compound & symmetry & case & theory & remark & result & experiment \\
\hline
3R-MoSSe & R3m & - & LDA & - & formation enthalpy -0.91 eV atom⁻¹ & - \\
bcc La & - & - & PBE+D3 & - & near-Fermi-level density of states (DOS, window half-width ≈ 0.2 eV) 2.654 states/eV per atom; average electron speed at the Fermi level 3.256 10⁵ m/s & - \\
Sb$_2$As$_2$Se$_3$Te$_3$ & No. 6 & under uniaxial strain of +2.4% in the [100] direction, other dimensions fixed & PET-OMAD-S+D3(BJ) (machine-learned potential) & - & strain energy 2.590 meV/atom; tension-positive uniaxial stress 1.300 GPa & - \\
ordered Ge$_{0.5}$Si$_{0.5}$C & No. 25 & - & GGA-PBEsol & - & near-Fermi-level density of states (DOS, window half-width ≈ 0.2 eV) 0.261 states/eV per atom; average electron speed at the Fermi level 7.632 10⁵ m/s & - \\
ordered Mg$_{0.5}$Zn$_{0.5}$O & No. 160 & biaxially strained by +2.4% in the (0001) plane & PET-MAD-S 1.6 (machine-learned potential) & - & strain energy 10.58 meV/atom; average in-plane stress (σ$_{xx}$ + σ$_{yy}$)/2 (tensile > 0) 5.930 GPa & - \\
FeCo$_2$Ni & No. 187 & - & EAM (force field) & - & bulk elastic modulus 166 GPa & - \\
GeZnSnO4 & Pmma & - & r²SCAN & doubtful: it includes the strain energy of another functional's geometry & formation enthalpy -1.41 eV atom⁻¹ & - \\
BaPbHf$_2$O$_6$ & No. 6 & - & GGA-PBE & - & CBM effective mass 0.82 m_0 & - \\
CdCl2-type NiCl2 & R-3m & -2% biaxial strain in the (0001) plane & LDA & - & lowest zone-center optical phonon frequency (negative if imaginary) 186.8 cm⁻¹ & - \\
CsCl-type PdAl & - & - & r²SCAN & - & mean atomic volume 14.2 Å3/atom & - \\
Cd$_2$BiAsTe$_6$ & No. 157 & - & MACE-MPA-0 (machine-learned potential) & - & G$_{VRH}$ 6.40 GPa; modulus of elasticity (Hill average) 17.59 GPa; elastic constant C$_{11}$ 40.51 GPa; elastic constant C$_{12}$ 26.84 GPa; elastic constant C$_{13}$ 19.07 GPa; elastic constant C$_{33}$ 21.56 GPa & - \\
Nb$_3$TiC$_3$Si & No. 156 & - & GGA-PBE & - & density 6.559 g/cm3; mean nearest-neighbour distance 2.250 angstrom; unit cell dimension a 3.145 angstrom; c lattice constant 23.10 angstrom; avg. 1NN shell distance (Ti site) 2.183 angstrom & - \\
WMo$_2$Al & No. 40 & +1.2% [001] uniaxial strain & r²SCAN & - & unit cell dimension a 4.924 angstrom; b lattice parameter 6.997 angstrom; c lattice constant 7.113 angstrom; density 10.91 g/cm3; mean nearest-neighbour distance 2.550 angstrom; minimum distance from Al to its nearest neighbors 2.757 angstrom & - \\
ferroelectric LiNbO$_3$ & - & - & LDA & - & formation enthalpy -3.05 eV atom⁻¹ & formation enthalpy = -1342 kJ/mol (rhombohedral, powder, 298 K, oxide melt solution calorimetry with thermochemical cycle) \\
CoSb2Se4 & - & sheet & GGA-PBE & - & net spin moment 0.14 μB/atom & - \\
Sn$_3$S$_2$Te & No. 164 & fixed Pb$_3$S$_2$Te cell & GGA-PBE & - & mean nearest-neighbour distance 3.059 angstrom; ⟨d$_{NN}$⟩ (Sn site, 6-fold coordination) 3.098 angstrom & - \\
ordered Zr$_{0.5}$Ti$_{0.5}$S$_3$ & - & 2D form, biaxially strained in plane by +4.5% & LAK & doubtful & E$_{vac}$ − E$_{CBM}$ 5.04 eV & - \\
TiTaO4 & Cmmm & -1% biaxial strain in the (100) plane & GGA-PBEsol & - & first-shell Ti bond distance (max.) 1.984 angstrom; strain along the (100) plane normal 0.351 % & - \\
CoPdSi$_4$ & No. 141 & - & MACE-MPA-0 (machine-learned potential) & - & mean atomic volume 14.4 Å3/atom & - \\
LuBa$_2$Cu$_3$O$_6$ & No. 123 & +2.4% [001] uniaxial strain & r²SCAN & doubtful & near-Fermi-level density of states (DOS, window half-width ≈ 0.4 eV) 0.227 states/eV per atom & - \\
InSbSeTe2 & - & sheet & rSCAN & doubtful & E$_{vac}$ − E$_{CBM}$ 4.43 eV & - \\
Ga$_2$AlBN$_4$ & No. 8 & - & GGA-PBEsol & - & unit cell dimension a 11.01 angstrom; b lattice parameter 3.017 angstrom; c lattice constant 5.240 angstrom; density 4.999 g/cm3; mean nearest-neighbour distance 1.741 angstrom; conventional unit cell angle β 117.0 deg & - \\
LaTaO4 & Cmc21 & - & LDA & - & formation enthalpy -3.63 eV atom⁻¹ & - \\
η-Cu$_2$In & No. 194 & - & GGA-PBE & - & density 8.617 g/cm3; mean nearest-neighbour distance 2.618 angstrom; unit cell dimension a 4.477 angstrom; c lattice constant 5.370 angstrom; avg. 1NN shell distance (Cu site) 2.837 angstrom & a = 4.27, c = 5.24 Å (NiAs type) \\